Computed values

a learned potential, on a structure that the potential relaxed and DFT didn't run on CoB2N2 (space group P3m1) finished: volume by a learned potential, on a structure that it relaxed and DFT didn't = 7.02 Å³ per atom, formation energy by a learned potential, on a structure that it relaxed and DFT didn't = -0.882 eV per atom, energy above rivals by a learned potential, on a structure that it relaxed and DFT didn't = 184 meV per atom
a learned potential, on a structure that the potential relaxed and DFT didn't run on TlLi5B4 (space group Pmm2) finished: volume by a learned potential, on a structure that it relaxed and DFT didn't = 12.69 Å³ per atom, formation energy by a learned potential, on a structure that it relaxed and DFT didn't = -0.189 eV per atom, energy above rivals by a learned potential, on a structure that it relaxed and DFT didn't = 64 meV per atom
a learned potential, on a structure that the potential relaxed and DFT didn't run on NaK2B3F12 (space group P213) finished: volume by a learned potential, on a structure that it relaxed and DFT didn't = 15.79 Å³ per atom, formation energy by a learned potential, on a structure that it relaxed and DFT didn't = -3.226 eV per atom, energy above rivals by a learned potential, on a structure that it relaxed and DFT didn't = 34 meV per atom
a learned potential, on a structure that the potential relaxed and DFT didn't run on Ge2Ir2Si2S5 (space group Cmc21) finished: volume by a learned potential, on a structure that it relaxed and DFT didn't = 17.24 Å³ per atom, formation energy by a learned potential, on a structure that it relaxed and DFT didn't = -0.627 eV per atom, energy above rivals by a learned potential, on a structure that it relaxed and DFT didn't = 48 meV per atom
a learned potential, on a structure that the potential relaxed and DFT didn't run on Rh3YSi2 (space group Imma) finished: volume by a learned potential, on a structure that it relaxed and DFT didn't = 15.48 Å³ per atom, formation energy by a learned potential, on a structure that it relaxed and DFT didn't = -1.091 eV per atom, energy above rivals by a learned potential, on a structure that it relaxed and DFT didn't = -35 meV per atom
a learned potential, on a structure that the potential relaxed and DFT didn't run on Sn13Ni4Y3 (space group Pm-3n) finished: volume by a learned potential, on a structure that it relaxed and DFT didn't = 21.39 Å³ per atom, formation energy by a learned potential, on a structure that it relaxed and DFT didn't = -0.396 eV per atom, energy above rivals by a learned potential, on a structure that it relaxed and DFT didn't = 63 meV per atom
a learned potential, on a structure that the potential relaxed and DFT didn't run on TmPt2In (space group Fm-3m) finished: volume by a learned potential, on a structure that it relaxed and DFT didn't = 18.42 Å³ per atom, formation energy by a learned potential, on a structure that it relaxed and DFT didn't = -0.954 eV per atom, energy above rivals by a learned potential, on a structure that it relaxed and DFT didn't = 46 meV per atom
a learned potential, on a structure that the potential relaxed and DFT didn't run on ScZrGa (space group P63/mmc) finished: volume by a learned potential, on a structure that it relaxed and DFT didn't = 19.95 Å³ per atom, formation energy by a learned potential, on a structure that it relaxed and DFT didn't = -0.459 eV per atom, energy above rivals by a learned potential, on a structure that it relaxed and DFT didn't = 47 meV per atom
a learned potential, on a structure that the potential relaxed and DFT didn't run on MoMgBa2N4 (space group P21) finished: volume by a learned potential, on a structure that it relaxed and DFT didn't = 17.87 Å³ per atom, formation energy by a learned potential, on a structure that it relaxed and DFT didn't = -0.898 eV per atom, energy above rivals by a learned potential, on a structure that it relaxed and DFT didn't = 18 meV per atom
a learned potential, on a structure that the potential relaxed and DFT didn't run on Pt2LaBa (space group Amm2) finished: volume by a learned potential, on a structure that it relaxed and DFT didn't = 26.53 Å³ per atom, formation energy by a learned potential, on a structure that it relaxed and DFT didn't = -0.844 eV per atom, energy above rivals by a learned potential, on a structure that it relaxed and DFT didn't = 76 meV per atom
a learned potential, on a structure that the potential relaxed and DFT didn't run on PdCu2Ge (space group Pbam) finished: volume by a learned potential, on a structure that it relaxed and DFT didn't = 13.90 Å³ per atom, formation energy by a learned potential, on a structure that it relaxed and DFT didn't = -0.081 eV per atom, energy above rivals by a learned potential, on a structure that it relaxed and DFT didn't = 171 meV per atom
a learned potential, on a structure that the potential relaxed and DFT didn't run on Pt2SrLiP (space group P4/nmm) finished: volume by a learned potential, on a structure that it relaxed and DFT didn't = 18.46 Å³ per atom, formation energy by a learned potential, on a structure that it relaxed and DFT didn't = -0.672 eV per atom, energy above rivals by a learned potential, on a structure that it relaxed and DFT didn't = 220 meV per atom
a learned potential, on a structure that the potential relaxed and DFT didn't run on BiIn5Pt3 (space group P3m1) finished: volume by a learned potential, on a structure that it relaxed and DFT didn't = 21.94 Å³ per atom, formation energy by a learned potential, on a structure that it relaxed and DFT didn't = -0.445 eV per atom, energy above rivals by a learned potential, on a structure that it relaxed and DFT didn't = 31 meV per atom
a learned potential, on a structure that the potential relaxed and DFT didn't run on CuSrGe2Si (space group I4mm) finished: volume by a learned potential, on a structure that it relaxed and DFT didn't = 19.05 Å³ per atom, formation energy by a learned potential, on a structure that it relaxed and DFT didn't = -0.314 eV per atom, energy above rivals by a learned potential, on a structure that it relaxed and DFT didn't = 46 meV per atom
a learned potential, on a structure that the potential relaxed and DFT didn't run on Na2HPO4 (space group Pmn21) finished: volume by a learned potential, on a structure that it relaxed and DFT didn't = 12.88 Å³ per atom, formation energy by a learned potential, on a structure that it relaxed and DFT didn't = -2.255 eV per atom, energy above rivals by a learned potential, on a structure that it relaxed and DFT didn't = 24 meV per atom; vs experiment: Na2HPO4 (P21/m): formation enthalpy = -1748.1 kJ/mol, or -2.2647 eV/atom (298 K)
a learned potential, on a structure that the potential relaxed and DFT didn't run on BaGe2 (space group Fd-3m) finished: volume by a learned potential, on a structure that it relaxed and DFT didn't = 24.39 Å³ per atom, formation energy by a learned potential, on a structure that it relaxed and DFT didn't = -0.383 eV per atom, energy above rivals by a learned potential, on a structure that it relaxed and DFT didn't = 200 meV per atom; vs experiment: BaGe2 (I41/amd): volume = 27.93 Å³/atom (diffraction)